| Formula | Space group | Case | experiment | Method | Remark | Result |
|---|---|---|---|---|---|---|
| LuRu2Si2 | I4/mmm | on the lattice of LaRu2Si2 | - | DFT (PBEsol) | - | resistivity times mean free path, ρλ (along c) 10.44 10⁻¹⁶ Ω m² |
| TiMoCoAl5 | No. 123 | - | - | DFT (PBE) | - | volume 14.7 Å³/atom |
| Ga2SeTe2 | - | sheet | - | AM05 | doubtful | work function 5.34 eV |
| CuInSTe | I212121 | - | - | AM05 | - | volume 25.7 Å³/atom |
| ordered Ga0.5Al0.5N | No. 156 | - | - | GW (G0W0@PBE) | - | calculated band gap 3.85 eV |
| GeSb2S2Te2 | No. 8 | at 0.5 GPa | - | r2SCAN meta-GGA | - | volume 29.9 Å³/atom |
| Ir3Co | No. 65 | - | - | DFT (PBEsol) | - | density of states within about 0.4 eV of the Fermi level 1.185 states/eV per atom; largest spin moment on one atom 1.301 μB |
| Cu | - | - | bulk modulus = 133 GPa (fcc) | DFT (PBE) | - | bulk modulus 147 GPa |
| Li2W2O7 | P-1 | -1% biaxial strain in the (001) plane | - | optB88-vdW | - | mean electron effective mass 3.40 m_e |
| ScBiFe2O6 | No. 146 | -4.5% biaxial strain in the (0001) plane, other dimensions held | - | DFT-LDA | - | net magnetic moment 0.20 μB/atom |
| α-Si3N4 | P31c | - | volume = 10.49 Å³/atom (diffraction) | DFT (PBE) | - | volume 10.7 Å³/atom |
| Sn2Pt2SSe7 | No. 156 | - | - | PET-OMat-S (machine-learned potential) | doubtful: it includes the strain energy of another functional's geometry | formation energy -0.34 eV/atom |
| CoPtNi2Si4 | No. 11 | -0.8% biaxial strain in the (001) plane | - | GFN1-xTB (tight binding) | doubtful: it relaxed to a cell whose proportions differ from the given one's by over 8% | energy relative to the unstrained cell 0.970 meV/atom; mean in-plane stress, positive in tension -1.339 GPa |
| cubic perovskite CsCdF3 | - | -2% uniaxial strain along [110] | - | PBE0@PBE | - | calculated smallest direct gap 7.456 eV |
| Al3Sb2As | No. 156 | - | - | DFT (PBE) | - | volume 28.0 Å³/atom |
| HfTi3AlN3 | No. 164 | +1% uniaxial strain along [0001] | - | CHGNet 0.3.0 (machine-learned potential) | - | energy relative to the unstrained cell 0.431 meV/atom; uniaxial stress, positive in tension 1.184 GPa |